{"compound": "TaNbRu2", "space_group": "P4/mmm", "system": "biaxially strained by -3.6% in the (001) plane", "method": "PBE", "remark": "without LO-TO splitting", "ω_max(Γ) [1/cm]": 194}
{"compound": "NaCl-type PrP", "method": "PBE", "mean atomic volume [Å^3/atom]": 25, "lab value": "volume 25.41 Å³/atom (diffraction)"}
{"compound": "KCoF3", "space_group": "P4/mmm", "system": "6 GPa", "method": "LDA", "magnetic moment per atom [μB per atom]": 0.0}
{"compound": "T′-La2CuO4", "method": "CHGNet 0.3.0 (machine-learned potential)", "mean atomic volume [Å^3/atom]": 15, "lab value": "La2CuO4 (Cmce): volume 13.58 Å³/atom (diffraction)"}
{"compound": "L10 AuCu", "system": "biaxially strained by -0.5% in the (001) plane", "method": "r2SCAN", "mean atomic volume [Å^3/atom]": 14, "lab value": "unstrained AuCu (P4/mmm): volume 14.39 Å³/atom (diffraction)"}
{"compound": "YAlO3", "space_group": "R-3c", "method": "GW (G₀W₀@PBE)", "calculated lowest direct band-gap energy E_dir [eV]": 7.199}
{"compound": "K4ZnP2", "space_group": "R-3m", "method": "CHGNet 0.3.0 (machine-learned potential)", "mean atomic volume [Å^3/atom]": 34, "lab value": "volume 34.53 Å³/atom (diffraction)"}
{"compound": "hexagonal MoP", "system": "biaxially strained by -2% in the (10-10) plane", "method": "SevenNet-l3i5 (machine-learned potential)", "mean atomic volume [Å^3/atom]": 14, "lab value": "unstrained MoP (P-6m2): volume 14.35 Å³/atom (diffraction)"}